DD-RSH-CAM with spin-orbit coupling gives SnAg2SrS4 (I222, #23) a calculated DD-RSH-CAM Eg(min. direct) − Eg(fundamental) of 0.85 eV.
r2SCAN+rVV10 gives SnNi2Sc2 (P4/mbm, #127) a shear elastic modulus of 46 GPa and a tensile modulus of 121 GPa.
RPBE predicts that the (100) Bi3In5 surface (I4/mcm, #140) has an E_surf of 0.18 J/m2.
r2SCAN+rVV10 predicts that ordered Ta0.25Nb0.75Te2 (P-6m2, #187) has a mean atomic volume of 27.5 Å3/atom.
r²SCAN predicts that Al3Fe2Si (Fd-3m, #227) has a formation energy per atom of -0.26 eV per atom.
r²SCAN gives AlCa3Na3P4 (P6_3mc, #186) a mean atomic volume of 23.2 Å3/atom. In experiments on AlCa3Na3P4 (P63mc), the volume is 23.24 Å³/atom (200 K, diffraction).
r2SCAN+rVV10 gives ZnCaSi (P6_3/mmc, #194) a crystal elongation from the Wulff construction of 1, a Wulff shape flatness of 1.12, a surface area fraction of the dominant form on the equilibrium crystal shape of 26 %, an average surface energy γ_avg of the Wulff particle of 1.228 J/m2, an E_f of a 5 nm nanoparticle of -0.334 eV per atom and a sphericity of the Wulff shape of 0.97.
r²SCAN predicts that the (01-1) NiMo11Si24 surface (P1, #1) (without spin polarization) has an E_surf of 1.79 J/m2.
r²SCAN predicts that GaBiTe2 (R3m, #160) has a mean atomic volume of 34.0 Å3/atom.
r²SCAN predicts that Bi as a dilute alloying solute in TaHfC2 (R-3m, #166) has a solution enthalpy ΔH_sol of bismuth of 6.04 eV, an enthalpy of solution of Bi at saturation of 6.04 eV and a volume change per Bi solute atom of 8.3 Å³.
r²SCAN gives a neutral Cu vacancy in CuGaOS (P4/nmm) (Cu-rich) a defect formation enthalpy ΔHf of -0.37 eV.
HSE06 gives SnAl4O7 (Pmn2_1, #31) a calculated smallest valence-to-conduction band separation at the same k-point of 5.08 eV and a calculated band gap in the presence of spin-orbit coupling of 4.65 eV.
r2SCAN+rVV10 predicts that ordered MgSe0.2S0.8 (R-3m, #166) has a mean atomic volume of 18.0 Å3/atom.
r²SCAN predicts that Ga as a dilute alloying solute in Co3Fe (Pm-3m, #221) has a solution enthalpy ΔH_sol of gallium of -0.40 eV, an enthalpy of solution of Ga at saturation of 0.22 eV and a volume change per Ga solute atom of 1.5 Å³.
HSE06 gives orthorhombic antiperovskite Ca3AsN a calculated smallest valence-to-conduction band separation at the same k-point of 1.68 eV.
r2SCAN+rVV10 gives a neutral O vacancy in Na2Te2O7 (Imma) a vacancy-induced change in total magnetic moment of 0.00 Bohr magnetons.
r2SCAN+rVV10 predicts that the (10-10) niobium phosphide surface (P-6m2, #187) has an E_surf of 2.71 J/m2.
r²SCAN gives Y5Pd2Cd (I4/mcm) a calculated bandgap energy of 0.00 eV.
r²SCAN predicts that the (0001) Co4Ti3Mg surface (R-3m, #166) (remark: on the Co side of (0001), with the saddle 0.66 eV below the gas) has a ΔE‡_diss from NH3(g) (r²SCAN) of 0.00 eV.
PBEsol gives Mo3Se4 (R-3, #148) a shear elastic modulus of 20 GPa and a tensile modulus of 52 GPa.
G0W0 with spin-orbit coupling predicts that Li2CsP (Pmmn, #59) has a calculated bandgap energy of 2.06 eV.
r²SCAN gives InTe3 (Im-3) a net magnetization of 0.00 μB/atom.
the study of a defect (r2SCAN, against HSE06's band edges) predicts that Zr on Sb's site in Ag3SbS4 (Pmn21) has a formation energy of the defect with the Fermi level at mid-gap, under growth conditions that favour it of 1.31 eV.
r2SCAN+rVV10 predicts that the (110) chalcopyrite copper aluminum diselenide surface has an ionization potential of 5.51 eV.
r²SCAN predicts that ordered Hf0.25Ti0.75C (R-3m, #166) has a calculated density of 7.15 g/cm³, a decomposition energy (negative if stable) of 38 meV/atom, a cohesive energy per atom of 7.33 eV per atom and a density of states at the Fermi level of 0.13 per eV per atom.
r²SCAN predicts that Ca3Ir4Si4 (I-43m) has a net magnetization of 0.00 μB/atom.
r²SCAN predicts that SnTi3O (Pm-3m, #221) has a formation energy per atom of -1.27 eV per atom.
RPA, on RPBE's structures predicts that the (010) Au7Pd4Y surface (P-1, #2) has a RPA adsorption energy of H of -0.48 eV, a RPA adsorption energy of CO of -1.12 eV and a ΔE_H* − ΔE_CO* at the RPA level of 0.64 eV.
r2SCAN+rVV10 predicts that the (1-10) SnHgCu2Te2S2 surface (P1, #1) (remark: may be polar) has an E_surf of 0.50 J/m2.
r²SCAN predicts that the (101) Zn2IrCa surface (Pnma, #62) (remark: on (101), next to Ir) has a CH4 dissociation barrier relative to the adsorbed molecule at the r2SCAN level of 0.92 eV, a ΔE‡_diss from CH4(g) (r²SCAN) of 0.733 eV, a r2SCAN final-state (FS) energy of CH4 split into neighbouring adsorbates of 0.15 eV and a CH4 dissociation TS energy (r2SCAN) of 0.73 eV.
r²SCAN gives PtAg5 (P-3m1) a mean atomic volume of 16.8 Å3/atom.
DD-r2SCANH with spin-orbit coupling gives Bi7O5F11 (C2) a difference between the lowest direct and fundamental band gaps (E_dir − Eg) in DD-r2SCANH of 0.04 eV.